Computed values

lithium vanadium chromium oxide Li2VCrO4 (#12), uniaxial [001] strain of -1.5% by PET-OMat-S (machine-learned potential) → average volume per atom 9 A^3/atom
CdZn3S2Te2 (Cmm2), +1% uniaxial strain along [001] by Stillinger-Weber (force field) → average volume per atom 25 A^3/atom
barium niobium oxide Ba4Nb2O9 (#176), +2.4% equibiaxial strain in (0001) by DFT-PBEsol → average volume per atom 18 A^3/atom
TlGaSeTe (#99), at 6 gigapascals by PET-OMAD-S (machine-learned potential) → average volume per atom 22 A^3/atom
Ge6Sn2Se7Te (#6), +1.5% equibiaxial strain in (001) by DFT-r2SCAN → average volume per atom 26 A^3/atom
C (#227), -2% equibiaxial strain in (001) by MEAM (force field) → average volume per atom 6 A^3/atom [experimental value: unstrained C (Fd-3m): volume = 5.67 Å³/atom (323 K, diffraction)]
GdNiPb (Pnma) by PBE+U → average volume per atom 22 A^3/atom
TaW3 intermetallic (#40) by DFT-PBE → average volume per atom 17 A^3/atom
ordered Si0.5Sn0.5 (#24) by GFN1-xTB (tight binding) (remark: doubtful: it relaxed to a cell whose proportions differ from the given one's by over 8%) → average volume per atom 25 A^3/atom
h-BN, -1% equibiaxial strain in (0001) by DFT (LDA) → average volume per atom 9 A^3/atom [experimental value: unstrained BN (P63/mmc): volume = 9.04 Å³/atom (diffraction)]
GaAlNAs (#156), uniaxial [11-20] strain of -1.2% by DFT-PBEsol → average volume per atom 16 A^3/atom
rock-salt NaCl (Fm-3m), at 1 GPa by DFT-PBE → average volume per atom 22 A^3/atom [experimental value: NaCl (Fm-3m) at ambient pressure: volume = 22.42 Å³/atom (295 K, diffraction)]
zirconium platinum sulfide ZrPtS4 (#2) by PBE+D3(BJ) → average volume per atom 20 A^3/atom
Hg3Te2S (#164) by DFT-r2SCAN → average volume per atom 26 A^3/atom
hafnium zirconium niobium oxide HfZrNb2O8 (#38) by MACE-MPA-0 (machine-learned potential) → average volume per atom 11 A^3/atom
ReSeTe (P-3m1) by rVV10 → average volume per atom 24 A^3/atom
HfCd2 intermetallic (#194), +2% equibiaxial strain in (0001) by PET-MAD-S 1.6 (machine-learned potential) → average volume per atom 21 A^3/atom
Hf4ZrCN4 (#160), -2% equibiaxial strain in (0001) by DFT-PBE → average volume per atom 12 A^3/atom
In2NP (#156) by SevenNet-l3i5 (machine-learned potential) → average volume per atom 21 A^3/atom
TiGaAl intermetallic (#109), uniaxial [001] strain of +1% by PET-OMAD-S (machine-learned potential) → average volume per atom 15 A^3/atom
lead cadmium telluride Pb5CdTe6 (#12), uniaxial [100] strain of -1% by PET-MAD-S 1.6 (machine-learned potential) → average volume per atom 34 A^3/atom
copper indium gallium oxide Cu2InGaO4 (#164), uniaxial [0001] strain of -2% by DFT-PBEsol → average volume per atom 12 A^3/atom
ordered Sn0.5Si0.5O2 (#7), +2% equibiaxial strain in (001) by DFT (LDA) → average volume per atom 16 A^3/atom
alpha-Ti (P63/mmc) by PBE+SOC → average volume per atom 17 A^3/atom [experimental value: volume = 17.66 Å³/atom (diffraction)]